Simulation summary

La₃YO₆ [R3̄], -3% (0001) biaxial strain by LDA -> theoretical Eg 3.6 eV
Sc₂GaAlO₆ [R3] by LDA -> cell volume per atom 10 Å^3/atom
GaAlB₂N₄ [Amm2] by SevenNet-l3i5+D3(BJ) (machine-learned potential) -> Debye temperature derived from elastic moduli 983.1 K
TiSn₂S₅Se [P3m1], same cell size and shape as HfSn₂S₅Se by r2SCAN+D3(BJ) -> average nearest-neighbour interatomic distance 2.557 Å, average nearest-neighbor distance at the 6-coordinate Ti site 2.486 Å
InGaAsSb [R3m], uniaxially strained by +2% along [0001] by PBEsol -> average strain perpendicular to the loading direction -0.520 %
Fe₂PtNi [Pmmm], uniaxially strained by +2.4% along [010] by LDA -> electronic density of states near the Fermi level (within about 0.2 eV) 0.712 states/eV per atom, mean Fermi velocity ⟨vF⟩ 3.757 10⁵ m/s, near-EF spin polarization -31.12 %, highest spin magnetic moment among all atomic sites 2.587 μ_B
In₂AlSb₃ [P3m1] by r2SCAN+rVV10 -> theoretical Eg 0.6 eV
Ni₄As₃Bi [Pmm2] by PBE (remark: without LO-TO splitting) -> maximum zone-center phonon frequency (no LO-TO splitting) 270 cm-1
In6Sb5N [P31m], -3.6% biaxial strain in the (0001) plane by PBEsol -> cell volume per atom 29 Å^3/atom
In2AlN3 [Imm2] by PBEsol -> crystal density 6.077 g/cm^3, average nearest-neighbour interatomic distance 1.981 Å, unit-cell parameter a 3.360 Å, cell length b 10.15 Å, unit-cell parameter c 4.784 Å, average nearest-neighbor distance at the 4-coordinate N site 2.073 Å
CaSrTi2O6 [Pmm2], -1.5% biaxial strain in the (001) plane by rigid-ion Morse (force field) (remark: doubtful: it relaxed to a cell whose proportions differ from the given one's by over 8%) -> energy relative to the unstrained structure 4.807 meV per atom, average in-plane stress (tensile positive) -4.481 GPa
Au2AgIn2 [P3m1], +3% biaxial strain in the (0001) plane by PBE+D3(BJ) -> theoretical Eg 0.0 eV
CsLaAl₂Ge₂ [Pmm2] by PBE -> unit-cell parameter a 4.354 Å, cell length b 5.020 Å, unit-cell parameter c 7.691 Å, crystal density 4.654 g/cm^3, average nearest-neighbour interatomic distance 2.821 Å, shortest Al–X distance (X in the first shell) 2.440 Å
wurtzite indium arsenide by GFN1-xTB (tight binding) -> cell volume per atom 28 Å^3/atom; vs lab value: InAs (F-43m): volume = 27.79 Å³/atom (diffraction)
CdZn₃Se₂Te₂ [Pm] by PBEsol -> direction-averaged hole mass mh (harmonic mean) 0.168 m0
Ru4GeSi3 [R3], +0.75% uniaxial strain along [0001] by PBEsol -> theoretical Eg 0.2 eV
LaAl₃O₆ [P3m1] by PBEsol -> cell volume per atom 12 Å^3/atom
Sr₃Hf₂TiO₉ [P4/mmm] by PBEsol -> electron effective mass m* 0.67 m0
vanadium dioxide (VO₂) [Pbca], same cell size and shape as TiO₂ by PBEsol -> electronic density of states near the Fermi level (within about 0.4 eV) 0.533 states/eV per atom, near-EF spin polarization 94.49 %, highest spin magnetic moment among all atomic sites 1.079 μ_B
TaSSe [P3m1] by PBE+D3(BJ) -> crystal density 8.194 g/cm^3, average nearest-neighbour interatomic distance 2.510 Å, unit-cell parameter a 3.385 Å, unit-cell parameter c 5.963 Å, average nearest-neighbor distance at the 6-coordinate Ta site 2.530 Å
hafnium nitride (HfN) [P6₃/mmc], at 10 GPa by PBE -> softest optical mode frequency at q = 0 (negative if unstable) 134.3 cm-1
YAl₃N₄ [Cmmm], -1.5% (001) biaxial strain by PBE0@PBE -> theoretical Eg (direct) 3.560 eV
KMgBi [P4/nmm], +2.25% shear deformation between [100] and [001] by PET-OMAD-S (machine-learned potential) -> energy relative to the unstrained structure 0.500 meV per atom, shear stress τ 0.224 GPa
Ti₂HfCN₂ [P3m1], uniaxially strained by +1% along [0001] by PET-OMAD-S (machine-learned potential) -> energy relative to the unstrained structure 1.070 meV per atom, σ (uniaxial, tension positive) 3.428 GPa